First-principles data

When Ba2AgCuP2 (P-6m2) is calculated with vdW-DF-cx, the density of states within about 0.2 eV of the Fermi level is 0.086 states/eV per atom.

We ran r2SCAN+rVV10 on alpha-PbO (P4/nmm) (-0.8% uniaxial strain parallel to [100]) and found that its volume is 19.8 Å³/atom. When unstrained PbO (P4/nmm) is measured, the volume is 19.63 Å³/atom (78 K, diffraction).

When Ta2TiSi2C5 (P3m1) is calculated with HSE06 (remark: without LO-TO splitting), the highest zone-center phonon is 795 cm-1.

We ran MACE-MPA-0 (machine-learned potential) on GaScIn2N4 (Cm) (+2% (100) biaxial strain, out-of-plane dimension fixed) (remark: without LO-TO splitting) and found that its highest zone-center phonon is 525 cm-1.